At the DFT (PBEsol) level, sodium germanate (Na2GeO3) [Cmc21] (-1.5% biaxial strain parallel to (001)) shows a volume of 13.8 Å³/atom. Experiment gives unstrained Na2GeO3 (Cmc21) a volume of 13.78 Å³/atom (diffraction).
According to DFT (PBE), AlBN2 [P3m1] (-1.5% biaxial strain parallel to (0001)) has a volume of 8.2 Å³/atom.
At the PET-MAD-S 1.6 (machine-learned potential) level, BaAg2Ga [R-3m] (+1% biaxial strain parallel to (0001)) shows a volume of 26.6 Å³/atom.
At the GFN1-xTB (tight binding) level, W2Mo2Se7Te [Cm] (+1.5% biaxial strain parallel to (100)) (remark: doubtful: it relaxed to a cell whose proportions differ from the given one's by over 8%) shows a volume of 19.8 Å³/atom.
According to DFT (PBEsol), Mn2NiAuSb2 [R3m] (pressure: 2 GPa) has a volume of 18.5 Å³/atom.
At the PET-MAD-S 1.6 (machine-learned potential) level, lead zirconate (PbZrO3) [P4mm] (-2% biaxial strain parallel to (001)) shows a volume of 14.4 Å³/atom. In the lab, unstrained PbZrO3 (Pbam) shows a volume of 14.25 Å³/atom (300 K, diffraction).
According to MACE-MPA-0 (machine-learned potential), TaCo6Ge6 [P6/mmm] (under uniaxial strain of -1% in the [1-100] direction) has a volume of 13.0 Å³/atom.
At the r2SCAN meta-GGA level, BaPbZr2O6 [Pmm2] shows a volume of 14.8 Å³/atom.
According to revPBE, HfSc3N4 [Pm-3m] (under uniaxial strain of +3% in the [001] direction) has a volume of 11.9 Å³/atom.
According to PET-OMAD-S+D3(BJ) (machine-learned potential), ordered In0.75Ga0.25Se [P3m1] (-2% biaxial strain parallel to (0001)) has a volume of 25.6 Å³/atom.
According to PBE+D3(BJ), WSTe [P-3m1] (P-3m1 site ordering, fraction of unlike pairs = 10%) has a volume of 20.7 Å³/atom.
According to DFT (PBE), La2V2O9 [C2/m] has a volume of 13.6 Å³/atom.
According to DFT (PBE), BST50 (BaSrTi2O6) [Amm2] has a volume of 12.9 Å³/atom.
According to r²SCAN+rVV10, Ca2ZrTiO6 [I4/m] has a volume of 12.1 Å³/atom.
At the MACE-MPA-0 (machine-learned potential) level, PdAu4 [C2/m] (-3% biaxial strain parallel to (010)) shows a volume of 17.3 Å³/atom.
According to CHGNet 0.3.0 (machine-learned potential), Ag [Fm-3m] (at 6 GPa) has a volume of 16.9 Å³/atom. As measured, Ag (Fm-3m) at ambient pressure has a volume of 16.87 Å³/atom (diffraction).